Compound; Symmetry; Case; lab value; Method; Result
rutile ZnF2; P4_2/mnm, no. 136; -; refractive index 1.497 (rutile, single crystal); PBE+U; "lowest Γ-point phonon frequency excluding acoustic modes (imaginary reported as negative) 75.14 cm^-1; average ε∞ 2.437; static refractive index n(0) averaged over directions 1.561; optical anisotropy Δn (ne − no) 0.032"
cubic CdF2; -; -; electronic permittivity 2.4 (fluorite, 80 K), refractive index 1.56 (C1 (fluorite), at 589 nm); DFT-PBE; "lowest Γ-point phonon frequency excluding acoustic modes (imaginary reported as negative) 200.8 cm^-1; average ε∞ 2.818; static refractive index n(0) averaged over directions 1.679; optical anisotropy Δn (ne − no) 0.000"
RbGeBrI2; Cm, no. 8; +2.4% uniaxial strain along [001]; -; PET-OMat-S (machine-learned potential); lowest Γ-point phonon frequency excluding acoustic modes (imaginary reported as negative) 10.17 cm^-1
Ta-W compound TaW; Cmmm, no. 65; -; -; DFT-PBEsol; lowest Γ-point phonon frequency excluding acoustic modes (imaginary reported as negative) 140.2 cm^-1
SnSiS4; I-4; -; -; PET-OMAD-S (machine-learned potential); lowest Γ-point phonon frequency excluding acoustic modes (imaginary reported as negative) 85.55 cm^-1
Ti3CN2; Immm, no. 71; -; -; DFT-PBEsol; lowest Γ-point phonon frequency excluding acoustic modes (imaginary reported as negative) 251.6 cm^-1
α-GaPO4; P3_121, no. 152; -; electronic permittivity 2.57 (optical), refractive index 1.603 (quartz type, at 589 nm); DFT-PBEsol; "lowest Γ-point phonon frequency excluding acoustic modes (imaginary reported as negative) 49.15 cm^-1; average ε∞ 2.730; static refractive index n(0) averaged over directions 1.652; optical anisotropy Δn (ne − no) 0.020"
PtCu3Al8; C222; -; -; PET-OMat-S (machine-learned potential); lowest Γ-point phonon frequency excluding acoustic modes (imaginary reported as negative) 44.04 cm^-1
rock-salt PbTe; Fm-3m; +2% uniaxial strain along [001]; -; DFT-PBE; lowest Γ-point phonon frequency excluding acoustic modes (imaginary reported as negative) -32.66 cm^-1
ordered HgS0.75Te0.25; Cm, no. 8; -; -; PET-MAD-S 1.6 (machine-learned potential); lowest Γ-point phonon frequency excluding acoustic modes (imaginary reported as negative) 13.83 cm^-1
zinc-blende AlAs; -; +4.5% uniaxial strain along [001]; unstrained AlAs (sphalerite, F-43m): electronic permittivity 8.16 (extrapolated to high frequency); PBE+D3(BJ); "lowest Γ-point phonon frequency excluding acoustic modes (imaginary reported as negative) 349.3 cm^-1; average ε∞ 9.515"
SbTaBr8; P2/m, no. 10; -; -; PET-OMat-S+D3(BJ) (machine-learned potential); lowest Γ-point phonon frequency excluding acoustic modes (imaginary reported as negative) -37.12 cm^-1